Computed values

1. Ca2SiO4 [P63mc]: DFT (PBEsol) volume 13.7 Å3/atom [expt.: Ca2SiO4 (P21/c): volume = 12.37 Å³/atom (diffraction)]
2. tetragonal KNa2AgO2 [I4mm, No. 107]: MACE-MPA-0 (machine-learned potential) volume 19.2 Å3/atom
3. rhombohedral Zn2AsI [R3m, No. 160], +1% biaxial strain in the (0001) plane: DFT (PBEsol) volume 27.1 Å3/atom
4. tetragonal ZrS2 [P42/nmc, No. 137]: AM05 volume 20.1 Å3/atom
5. rhombohedral ordered W0.625Mo0.375 [R32, No. 155]: DFT-LDA volume 15.6 Å3/atom
6. rhombohedral Mg2SnGeO6 [R3, No. 146]: DFT (PBEsol) volume 10.5 Å3/atom
7. 2H-TaS2 [P63/mmc]: PBE+D3(BJ) volume 18.5 Å3/atom [expt.: volume = 19.18 Å³/atom (diffraction)]
8. MnNiF4 [Cmmm]: DFT (PBEsol) volume 11.8 Å3/atom
9. orthorhombic TaSi2C3 [Imm2, No. 44]: rev-vdW-DF2 volume 11.6 Å3/atom
10. orthorhombic BaSrZrTiO6 [Pmm2, No. 25]: MACE-MPA-0 (machine-learned potential) volume 14.1 Å3/atom
11. monoclinic Ba3Cd2As4 [C2/m, No. 12], -3.6% uniaxial strain along [010]: DFT (PBE) volume 30.3 Å3/atom [expt.: unstrained Ba3Cd2As4 (C2/m): volume = 29.56 Å³/atom (296 K, diffraction)]
12. monoclinic SiO2 [C2, No. 5]: non-SCC DFTB (tight binding) volume 16.2 Å3/atom [expt.: SiO2 (P3221): volume = 13.03 Å³/atom (diffraction)]
13. orthorhombic Rb2Pd3S4 [Fddd, No. 70]: DFT (PBEsol) volume 24.1 Å3/atom
14. monoclinic ordered Sn2.5Ge1.5Pb [Cm, No. 8]: revTPSS volume 32.0 Å3/atom
15. orthorhombic TaMo6 [Fmmm, No. 69], +1% uniaxial strain along [010]: DFT (PBE) volume 16.2 Å3/atom
16. delafossite CuInO2: PET-OMAD-S (machine-learned potential) volume 13.7 Å3/atom [expt.: volume = 13.60 Å³/atom (diffraction)]